Simulation summary

Task: estimate the DFT (r2SCAN) result for B2 Ba3 O6 in R-3c, No. 167.
Answer: magnetic moment per atom 0.00 μB/atom

Task: estimate the DFT (r2SCAN) result for Al1 Fe2 Y1 in Pmma, No. 51.
Answer: bulk modulus K 90 GPa

Q: What does DFT (r2SCAN) give for the Ti3 Zr1(30-31) surface in P6_3/mmc, No. 194?
A: The γ_surf is 1.99 J m⁻².

Q: What does DFT (r2SCAN) give for the Au2 Bi1(331) surface in Fd-3m, No. 227?
A: The γ_surf is 0.74 J m⁻².

Q: What does hybrid DFT (HSE06) give for Fe1 Mg1 O10 Ti4 in Amm2, No. 38?
A: The average volume per atom is 11.4 A^3/atom.

Task: estimate the the RPA on the bulk modulus (on r²SCAN's orbitals) result for O4 Sn1 Sr2 in Cmce, No. 64.
Answer: RPA bulk modulus 126.8 GPa
As measured, O4 Sn1 Sr2 (I4/mmm) has a bulk modulus of 122 GPa (powder, synchrotron XRD in a diamond anvil cell).

Task: estimate the DFT (r2SCAN) result for Ti3InC2 MAX phase.
Answer: average volume per atom 13.4 A^3/atom

Task: estimate the DFT (r2SCAN) result for Os3 Ta1 in Pm-3m, No. 221.
Answer: E_f -0.15 eV per atom

Task: estimate the r²SCAN+rVV10 result for chalcopyrite CuGaSe2 in I-42d.
Answer: volumetric mass density 5.62 g/cm3, energy relative to competing phases -39 meV atom⁻¹ and cohesive energy (E_coh) 3.70 eV per atom
Experiment gives it a density of 5.56 g/cm³ (chalcopyrite) and a cohesive energy of 3.456 eV per atom (heat of atomization).

Task: estimate the DFT (r2SCAN) result for Fe1 Pd4 in I4/m, No. 87.
Answer: E_f -0.12 eV per atom

Task: estimate the DFT (r2SCAN) result for the (410) surface of CaY2BeO5 in Pnma.
Answer: γ_surf 1.20 J m⁻²

Task: estimate the DFT (r2SCAN) result for S3 Sr1 Te1 in Pna2_1, No. 33.
Answer: E_f -0.99 eV per atom

Q: What does r²SCAN+rVV10 give for Li2ZnSnTe4 in I-4?
A: The average volume per atom is 30.9 A^3/atom.

Task: estimate the DFT (r2SCAN) result for the Au1 Ca1 P1(10-13) surface in P6_3/mmc, No. 194.
Answer: work function φ 2.81 eV

Q: What does derived from DFT (r²SCAN) give for Al2 Au1 Cu1 S4 in I-42m, No. 121?
A: The starting DFT (r2SCAN) gap for G0W0 is 1.40 eV.

Task: estimate the DFT (r2SCAN) result for Ba1 Ca1 Ge2 Ni3 in Pmma, No. 51.
Answer: E_f -0.45 eV per atom

Task: estimate the r²SCAN+rVV10 result for the Ge2 K1 N3(110) surface in Cmc2_1, No. 36.
Answer: γ_surf 1.09 J m⁻²

Q: What does DFT (r2SCAN) give for RaMn2As2 in I4/mmm?
A: The shear modulus is 31 GPa and the modulus of elasticity is 77 GPa.

Task: estimate the DFT (r2SCAN) result for Bi2 O3 in P-3m1, No. 164.
Answer: bulk modulus K 128 GPa
Experiment gives Bi2 O3 (alpha, monoclinic, P21/c) a bulk modulus of 85.4 GPa (powder, 300 K, high-pressure synchrotron XRD).

Task: estimate the r²SCAN+U result for La4 Mg1 Mo2 O12 in P-1, No. 2.
Answer: largest site-resolved magnetic moment 0.49 μB, saturation magnetisation μ_0M_s 0.00 T and energy change from FM to the most stable non-FM ordering -1 meV per magnetic atom

Q: What does HSEsol give for Sb2(SO3)2(SO4) in C2/c?
A: The E_f is -1.29 eV per atom.

Q: What does DFT (r2SCAN) give for the (001) surface of CoPd7 in I4/mmm?
A: The γ_surf is 1.62 J m⁻².

Q: What does DFT (r2SCAN) give for Cr1 Mn1 Zr1 in Pm, No. 6?
A: The E_f is -0.03 eV per atom.

Q: What does the RPA on formation and cohesion (on r²SCAN's orbitals) give for Rb2Te2 in Pbam?
A: The formation energy from exact exchange plus RPA correlation (EXX+RPA) is -1.04 eV per atom.

Q: What does DFT (r2SCAN) give for MgCu4Sn in F-43m?
A: The shear modulus is 64 GPa and the modulus of elasticity is 162 GPa.

Q: What does DFT (r2SCAN) give for H6 Ru1 Sr2 in Fm-3m, No. 225?
A: The shear modulus is 35 GPa and the modulus of elasticity is 85 GPa.

Task: estimate the DFT (r2SCAN) result for Mg2Rh5GeB2 in P4/mbm (elements: Mg and Rh).
Answer: energy cost of the most favourable interchange of one magnesium atom and one rhodium atom 3.54 eV

Task: estimate the DFT (r2SCAN) result for the Nb1 Ni9 Sc2(0001) surface in P6_3/mmc, No. 194 (spin-unpolarized).
Answer: γ_surf 2.07 J m⁻²

Q: What does r²SCAN+rVV10 give for Cd7 Te8 Zn1 in F-43m, No. 216?
A: The magnetic moment per atom is 0.00 μB/atom.

Task: estimate the r²SCAN+U result for Nb1 O8 V3 in Cm, No. 8.
Answer: magnetic moment per atom 0.00 μB/atom

Task: estimate the GW (G₀W₀@HSE06) result for Ba1 Ge2 in Pnma, No. 62.
Answer: computed energy gap 1.17 eV
In experiments on it, the band gap is 1.0 eV (orthorhombic).

Task: estimate the hybrid DFT (HSE06) result for As2 O8 Sr3 in R-3m, No. 166.
Answer: computed minimum direct band gap 6.27 eV